Measurements on ZnSiAs2 (I-42d) find an electronic permittivity of 10.475 (along c). DFT-r2SCAN gives chalcopyrite ZnSiAs2 (space group I-42d) an electronic part of the relative permittivity (εel) of 10.92.

DFT-HSE06 gives Ca₃WO₆ (space group P2₁/c, monoclinic) an electronic part of the relative permittivity (εel) of 3.79, a frequency of the softest optical mode at the Brillouin-zone center of 77 cm-1 and a highest optical phonon frequency for q → 0 including the nonanalytic term of 830 cm-1.

DFT-r2SCAN gives K₂TeS₂ (space group Cmc2₁, orthorhombic) an electronic part of the relative permittivity (εel) of 5.71.

HSE06, on the structure from r2SCAN+U predicts that CuV₂O₆ (space group P1̄, triclinic) has an electronic part of the relative permittivity (εel) of 4.53.

DFT-r2SCAN predicts that MgHgSe₂ (space group I4̄2d, tetragonal) has an electronic part of the relative permittivity (εel) of 6.49.

r2SCANh gives LaZrSbO6 (space group Pna21) an electronic part of the relative permittivity (εel) of 4.01, a frequency of the softest optical mode at the Brillouin-zone center of 71 cm-1 and a highest optical phonon frequency for q → 0 including the nonanalytic term of 815 cm-1.

DFT-HSE06 gives Ga₂Si₂O₇ (space group C2/m, monoclinic) an electronic part of the relative permittivity (εel) of 3.12, a frequency of the softest optical mode at the Brillouin-zone center of 94 cm-1 and a highest optical phonon frequency for q → 0 including the nonanalytic term of 1303 cm-1.

HSE06, on the structure from r2SCAN gives Mg2VO3 (space group P-3m1) an electronic part of the relative permittivity (εel) of 3.75.

r2SCAN0 predicts that davemaoite (CaSiO₃) (space group Pm3̄m, cubic) has an electronic part of the relative permittivity (εel) of 3.30, a frequency of the softest optical mode at the Brillouin-zone center of 247 cm-1 and a highest optical phonon frequency for q → 0 including the nonanalytic term of 935 cm-1.

r2SCANh predicts that LaGaTe₂ (space group R3̄m, rhombohedral) has an electronic part of the relative permittivity (εel) of 9.36, a frequency of the softest optical mode at the Brillouin-zone center of 51 cm-1 and a highest optical phonon frequency for q → 0 including the nonanalytic term of 158 cm-1.

DFT-HSE06 gives pyrochlore La₂Ti₂O₇ an electronic part of the relative permittivity (εel) of 5.04, a frequency of the softest optical mode at the Brillouin-zone center of -112 cm-1 and a highest optical phonon frequency for q → 0 including the nonanalytic term of 733 cm-1.

r2SCANh predicts that Ti₃GeO₈ (space group C222, orthorhombic) has an electronic part of the relative permittivity (εel) of 5.04, a frequency of the softest optical mode at the Brillouin-zone center of 130 cm-1 and a highest optical phonon frequency for q → 0 including the nonanalytic term of 872 cm-1.

DFT-r2SCAN gives MgGeO₃ ilmenite an electronic part of the relative permittivity (εel) of 3.38, a frequency of the softest optical mode at the Brillouin-zone center of 204 cm-1, a highest optical phonon frequency for q → 0 including the nonanalytic term of 758 cm-1 and a mean wavenumber of the polar vibrational modes of 381 cm-1.

HSE06, on the structure from r2SCAN+U gives Ba₈Mn₈O₂₁ (space group Pm, monoclinic) an electronic part of the relative permittivity (εel) of 4.80.

DFT-r2SCAN predicts that BiMg₂O₂(PO₄) (space group Cmcm, orthorhombic) has an electronic part of the relative permittivity (εel) of 3.30, a frequency of the softest optical mode at the Brillouin-zone center of 42 cm-1 and a highest optical phonon frequency for q → 0 including the nonanalytic term of 1158 cm-1.

HSE06, on the structure from r2SCAN+U predicts that CoMn₂O₄ (space group I4₁/amd, tetragonal) has an electronic part of the relative permittivity (εel) of 5.01.

HSE06, on the structure from r2SCAN+U gives α-KGdW₂O₈ an electronic part of the relative permittivity (εel) of 3.88.

HSE06, on the structure from r2SCAN+U predicts that AgFeV₂O₇ (space group P1̄, triclinic) has an electronic part of the relative permittivity (εel) of 4.68.

DFT-HSE06 predicts that YCu3Se3 (space group R-3) has an electronic part of the relative permittivity (εel) of 8.24, a frequency of the softest optical mode at the Brillouin-zone center of 56 cm-1 and a highest optical phonon frequency for q → 0 including the nonanalytic term of 230 cm-1.

DFT-r2SCAN predicts that Ga₂Te₃ (space group Cc, monoclinic) has an electronic part of the relative permittivity (εel) of 9.63, a frequency of the softest optical mode at the Brillouin-zone center of 41 cm-1 and a highest optical phonon frequency for q → 0 including the nonanalytic term of 240 cm-1.

r2SCANh gives Ba₈ZrTi₇O₂₄ (space group I4mm, tetragonal) an electronic part of the relative permittivity (εel) of 5.02, a frequency of the softest optical mode at the Brillouin-zone center of -182 cm-1 and a highest optical phonon frequency for q → 0 including the nonanalytic term of 817 cm-1.

DFT-r2SCAN predicts that Pr₃O₄I (space group Cmcm, orthorhombic) has an electronic part of the relative permittivity (εel) of 4.22, a frequency of the softest optical mode at the Brillouin-zone center of 40 cm-1 and a highest optical phonon frequency for q → 0 including the nonanalytic term of 563 cm-1.

HSE06, on the structure from r2SCAN+U gives YWO₄ (space group Cmmm, orthorhombic) an electronic part of the relative permittivity (εel) of 4.47.

DFT-r2SCAN gives AgCuMgSiS₄ (space group Pc, monoclinic) an electronic part of the relative permittivity (εel) of 5.64, a frequency of the softest optical mode at the Brillouin-zone center of 43 cm-1, a highest optical phonon frequency for q → 0 including the nonanalytic term of 547 cm-1 and a mean wavenumber of the polar vibrational modes of 270 cm-1.

B3LYP gives Ga₃AlN₄ (space group Cm, monoclinic) an electronic part of the relative permittivity (εel) of 4.86, a frequency of the softest optical mode at the Brillouin-zone center of 156 cm-1 and a highest optical phonon frequency for q → 0 including the nonanalytic term of 790 cm-1.

DFT-r2SCAN predicts that Ca₂ZrO₄ (space group Pbam, orthorhombic) has an electronic part of the relative permittivity (εel) of 3.83, a frequency of the softest optical mode at the Brillouin-zone center of 102 cm-1 and a highest optical phonon frequency for q → 0 including the nonanalytic term of 658 cm-1.

r2SCANh predicts that CaGe4O9 (space group C2) has an electronic part of the relative permittivity (εel) of 3.15, a frequency of the softest optical mode at the Brillouin-zone center of 104 cm-1 and a highest optical phonon frequency for q → 0 including the nonanalytic term of 959 cm-1.

In the lab, Bi12SiO20 (I23) shows an electronic permittivity of 5.7 (long-wavelength limit of the refractive index squared). DFT-HSE06 predicts that Bi₁₂SiO₂₀ (space group I23, cubic) has an electronic part of the relative permittivity (εel) of 5.23, a frequency of the softest optical mode at the Brillouin-zone center of 34 cm-1 and a highest optical phonon frequency for q → 0 including the nonanalytic term of 853 cm-1.

DFT-r2SCAN gives RbBiO₂ (space group C2/c, monoclinic) an electronic part of the relative permittivity (εel) of 3.70, a frequency of the softest optical mode at the Brillouin-zone center of 59 cm-1, a highest optical phonon frequency for q → 0 including the nonanalytic term of 592 cm-1, a lowest IR-active phonon frequency of 87 cm-1 and a static birefringence of 2.31.

HSE06, on the structure from r2SCAN+U+rVV10 predicts that rhombohedral BiFeO₃ (space group R3c, rhombohedral) has an electronic part of the relative permittivity (εel) of 6.43.

DFT-r2SCAN predicts that GeSiSe₃ (space group C2/m, monoclinic) has an electronic part of the relative permittivity (εel) of 7.20.

HSEsol predicts that Al₂SnTe (space group I4̄2d, tetragonal) has an electronic part of the relative permittivity (εel) of 10.98, a frequency of the softest optical mode at the Brillouin-zone center of 61 cm-1 and a highest optical phonon frequency for q → 0 including the nonanalytic term of 357 cm-1.